DFT results

At the HSE06 level, NdBrF2 (R-3m) (remark: 4f levels left out) shows a calculated band gap of 6.24 eV.

At the r²SCAN level, monoclinic PbGeS2 (P21/c, #14) shows a calculated band gap of 1.64 eV.

At the HSE06+D3 level, Cu3TaTe2Se2 (Cmm2) shows a calculated band gap of 1.77 eV.

At the HSE06 level, MgC2S2O6F6 (R-3) shows a calculated band gap of 8.98 eV.

According to HSE06, rhombohedral CuScO2 has a calculated band gap of 3.60 eV. As measured, it has an optical gap of 3.88 eV (3-layer polytype, powder, UV-vis absorption spectra).

At the G0W0 with spin-orbit coupling level, triclinic Y2Te5O13 (P-1, #2) shows a calculated band gap of 4.89 eV.

According to r²SCAN+rVV10, rhombohedral InSb3Te6 (R-3m, #166) has a calculated band gap of 0.00 eV.

At the an optimally tuned hybrid with spin-orbit coupling level, TlTaBr3Cl3 (R3m) shows a calculated band gap of 3.91 eV.

At the r²SCAN level, tetragonal ordered Ga0.5Al0.5Sb (I-42d, #122) shows a calculated band gap of 1.09 eV.

According to r²SCAN, monoclinic Mg16Cr7SbN24 (Pm, #6) has a calculated band gap of 0.31 eV.

At the r²SCAN level, rhombohedral Y3Ir7B2 (R-3m, #166) shows a calculated band gap of 0.00 eV.

At the HSE06 with spin-orbit coupling level, orthorhombic Sr3PdAs2 (Pnma, #62) shows a calculated band gap of 0.58 eV.

According to HSE06, Bi3In5O12 (Ia-3d) has a calculated band gap of 3.63 eV.

At the HSE06 level, cubic Ni16Ti7RuO32 (P-43m, #215) shows a calculated band gap of 2.86 eV.

According to DD-RSH-CAM with spin-orbit coupling, cubic ordered Mg0.75Zn0.25S (P-43m, #215) has a calculated band gap of 5.08 eV.

According to r²SCAN, YPd4Si2 (Pnma) has a calculated band gap of 0.00 eV.

At the HSE06 level, monoclinic Ba3TlN (C2/m, #12) shows a calculated band gap of 0.00 eV.

At the HSE06+D3 level, rhombohedral BiGeTe3 (R-3, #148) shows a calculated band gap of 0.62 eV.

At the HSE06 level, CuAl3As2Se2 (P-4m2) shows a calculated band gap of 2.03 eV.

At the HSE06 level, GeS3 (P21/m) shows a calculated band gap of 1.18 eV. Experimentally, GeS3 (amorphous) has an optical gap of 2.73 eV.

At the HSE06 level, cubic ordered ZnSe0.75S0.25 (P-43m, #215) shows a calculated band gap of 2.64 eV.

According to HSE06, Y2ScN3 (C2/c) has a calculated band gap of 1.00 eV.

At the r²SCAN level, NbOCl2 (Immm) (no spin) shows a calculated band gap of 0.93 eV.

At the HSE06 level, monoclinic Ca3P2 (C2/m, #12) shows a calculated band gap of 2.42 eV.

According to HSEsol, tetragonal In2GeTe4 (I-4, #82) has a calculated band gap of 1.00 eV.

According to r²SCAN, tetragonal PtGa (P4/mmm, #123) has a calculated band gap of 0.00 eV. As measured, PtGa (B20, P213) has a band gap of 0 eV (a metal, no gap).

According to DD-r²SCANH with spin-orbit coupling, Ca2In2O5 (Ima2) has a calculated band gap of 3.43 eV.

According to HSE06, triclinic Bi16CrSn15O56 (P-1, #2) has a calculated band gap of 2.05 eV.

At the optB86b-vdW level, α-GeSe (Pnma) shows a calculated band gap of 0.61 eV. Experimentally, GeSe (Pnma) has a band gap of 1.16 eV (orthorhombic).

According to r²SCAN, triclinic NiAl7Ru8O32 (P-1, #2) has a calculated band gap of 0.21 eV.

At the HSE06 level, xilingolite (Pb3Bi2S6) shows a calculated band gap of 1.01 eV.

According to DD-RSH-CAM with spin-orbit coupling, ZnRh2O4 (Fd-3m) has a calculated band gap of 3.70 eV. Experiment gives ZnRh2O4 (Fd-3m) a band gap of 2.1 eV (normal spinel, approximate; ligand-field gap).